Simulation summary

According to r2SCAN, AgAuTeS₃ (P2₁/m, monoclinic) has a calculated E_gap of 0.0 eV.

At the r2SCAN+rVV10 level, orthorhombic silicon(IV) sulfide shows a calculated E_gap of 3.1 eV.

At the r2SCAN level, BaSrY₂₆Zn₅S₂₃ (P4/mmm, tetragonal) shows a calculated E_gap of 0.0 eV.

According to HSE06, SrMgB₂O₅ (P2₁, monoclinic) has a calculated E_gap of 6.8 eV.

At the r2SCAN+rVV10 level, FeTh8Ru7Te8 (F-43m) shows a calculated E_gap of 0.3 eV.

At the r2SCAN level, Th2Ge2SiTe (Ama2) shows a calculated E_gap of 0.0 eV.

At the HSE06 level, KAgV₂F₁₂ (R3̄, rhombohedral) shows a calculated E_gap of 3.2 eV.

According to HSE06, CaB2O4 (P63) has a calculated E_gap of 7.8 eV.

At the HSE06 level, LiSr₂Zn₂GaN₄ (P2₁/m, monoclinic) shows a calculated E_gap of 2.3 eV.

At the HSE06 level, Li₂La₈Si₆O₂₅ (P3, trigonal) shows a calculated E_gap of 5.5 eV.

At the HSE06 level, ordered Ba₁.₅Sr₀.₅ZrNbO₆ (R3̄, rhombohedral) shows a calculated E_gap of 1.9 eV.

At the r2SCAN+rVV10 level, KNbSe₂ (R3m, rhombohedral) shows a calculated E_gap of 0.9 eV.

At the HSE06 level, SrCe2O4 (P63/mmc) shows a calculated E_gap of 2.1 eV.

At the r2SCAN level, LiTa₄B₅ (Cmcm, orthorhombic) shows a calculated E_gap of 0.0 eV.

According to HSE06, AlSiS₃ (R3̄, rhombohedral) has a calculated E_gap of 3.3 eV.

At the HSE06 level, ordered In₀.₂₅Ga₀.₇₅N (Cm, monoclinic) shows a calculated E_gap of 2.2 eV. Experiment gives In0.25Ga0.75N (alloy, wurtzite, P63mc) a band gap of 2.71 eV (film, spectroscopic ellipsometry).

At the HSE06 level, monoclinic lanthanum monosilicate shows a calculated E_gap of 6.2 eV. Measurements on La2SiO5 (P21/c) find an optical gap of 4.94 eV (undoped, indirect-allowed Tauc plot, diffuse reflectance).

According to HSE06, CsSiTe₂ (I4̄2m, tetragonal) has a calculated E_gap of 2.7 eV.

According to r2SCAN, Co₁₇Ni₁₂ (I4̄3m, cubic) has a calculated E_gap of 0.0 eV.

According to HSE06, TlAg₃MgTiO₆ (P6̄c2, hexagonal) has a calculated E_gap of 2.3 eV.

According to HSE06, MgBe₄Se₅ (I4̄, tetragonal) has a calculated E_gap of 3.6 eV.

At the DD-r2SCANH with spin-orbit coupling level, K₂ZnSe₂ (Ibam, orthorhombic) shows a calculated E_gap of 4.1 eV. In the lab, it shows a band gap of 3.4 eV (powder, diffuse reflectance).

At the HSE06 level, Mg₂ZnTe₃O₁₂ (P2/c, monoclinic) shows a calculated E_gap of 3.5 eV.

At the HSE06 level, CaCrO4 (I41/amd) shows a calculated E_gap of 3.7 eV.